When Mg2Cd2S3Se (Cmmm) (-1% biaxial strain in the (010) plane) is calculated with HSE03, the theoretical band gap is 0.8 eV.
We ran PET-OMat-S (machine-learned potential) on C11b molybdenum digermanide ([100], [001] shear strain component = +2.4%) and found that its energy relative to the unstrained cell is 3.475 meV/atom and its shear stress is 2.987 GPa.
We ran DFT (PBE) on AuGaGeSe4 (I-4) (remark: doubtful) and found that its static dielectric constant is 16.
When AgNiAsCl (R3m, no. 160) (under biaxial strain of -0.75% in the (0001) plane) is calculated with vdW-DF-cx, the density of states within about 0.2 eV of the Fermi level is 0.663 states/eV per atom, the mean Fermi velocity is 2.860 10⁵ m/s, the energy relative to the unstrained cell is 0.416 meV/atom and the mean in-plane stress, positive in tension is -0.760 GPa.
When KYPt2Bi2 (Pmm2) is calculated with DFT (PBE), the volume is 26 Å³ per atom.
When WMoCo6 (P-6m2) is calculated with WC, the density of states within about 0.2 eV of the Fermi level is 0.897 states/eV per atom, the spin polarisation near the Fermi level is -1.66 % and the largest spin moment on one atom is 0.246 μB.
We ran DFT (PBE) on 4H-silicon carbide (at 5 GPa) (remark: without LO-TO splitting) and found that its highest zone-center phonon is 916 cm⁻¹. Experiment gives SiC (3C (zinc blende), F-43m) at ambient pressure a highest zone-centre phonon of 797.5 cm⁻¹ (292 K, FTIR reflectance).
We ran DFT (PBEsol) on SrMgO₂ (Pnma, no. 62) and found that its volume is 13 Å³ per atom.
When NiAs-type nickel(II) telluride is calculated with r2SCAN+rVV10, the volume is 18 Å³ per atom. Measurements on it find a volume of 18.45 Å³/atom (diffraction).
We ran optB88-vdW on PbBi₅ (P6̄2m, no. 189) (at 6 GPa) (remark: doubtful) and found that its density of states within about 0.2 eV of the Fermi level is 0.598 states/eV per atom.
We ran DFT (PBEsol) on a two-dimensional crystal of NbWSe₄ and found that its formation energy is -0.7 eV per atom.
We ran DFT (r2SCAN) on SnGeSiS6 (Cc) and found that its electron effective mass is 0.63 electron masses.
We ran rev-vdW-DF2 on GeBi2Sb2Te7 (P-3m1) (-0.5% biaxial strain in the (0001) plane) and found that its energy relative to the unstrained cell is 0.423 meV/atom and its mean in-plane stress, positive in tension is -0.341 GPa.
We ran WC on CsCl-type TlY (Pm3̄m, no. 221) and found that its density of states within about 0.2 eV of the Fermi level is 0.698 states/eV per atom and its mean Fermi velocity is 3.677 10⁵ m/s.
We ran DFT (PBEsol) on gallium-I (uniaxial [010] strain of -1.6%) (remark: without LO-TO splitting) and found that its highest zone-center phonon is 239 cm⁻¹. In experiments on unstrained Ga (Cmce), the highest zone-centre phonon is 246 cm⁻¹ (Raman scattering).
We ran DFT (PBE) on Li4TiO4 (Cmcm) (+1% uniaxial strain along [001]) (remark: doubtful) and found that its hole mass (harmonic mean over directions) is 2.046 m_e.
We ran rigid-ion Morse (force field) on ScAlO₃ (scandium aluminate) (R32, no. 155) (under biaxial strain of -1.5% in the (101̄0) plane) and found that its volume is 10 Å³ per atom. Measurements on unstrained ScAlO3 (Pnma) find a volume of 9.30 Å³/atom (diffraction).
When NiCu (C2/m, no. 12) ([001], [010] shear strain component = +3.6%) is calculated with EAM (force field), the energy relative to the unstrained cell is 3.642 meV/atom and the shear stress is 2.822 GPa.
We ran DFT (PBEsol) on alpha-bismuth (+1.5% biaxial strain in (0001), no Poisson relaxation) (remark: without LO-TO splitting) and found that its highest zone-center phonon is 96 cm⁻¹. Experimentally, unstrained Bi (A7, R-3m) has a highest zone-centre phonon of 2.9 THz (A1g mode, pump-probe coherent phonon).
We ran r2SCAN+rVV10 on Sn₂HfSiO₈ (P2, no. 3) (lattice fixed to that of Sn₂GeSiO₈) and found that its theoretical smallest direct gap is 4.087 eV.
We ran PW91 on SiMoN₂F₄ (Amm2, no. 38) (lattice fixed to that of GeMoN₂F₄) (remark: doubtful) and found that its electron effective mass is 2.62 electron masses.
When HfSi4C5 (Cm) is calculated with HSE06@PBE, the theoretical band gap is 2.1 eV.
We ran revPBE+D3(BJ) on ordered AuAl₀.₂₅Ga₀.₇₅O₂ (P3̄m1, no. 164) (remark: doubtful) and found that its density of states within about 0.4 eV of the Fermi level is 0.049 states/eV per atom.
We ran HSE06@PBE on low cristobalite (silicon dioxide) (under biaxial strain of -1% in the (100) plane) and found that its theoretical band gap is 7.4 eV. When unstrained SiO2 (quartz, P3121) is measured, the band gap is 9.0 eV (approximate).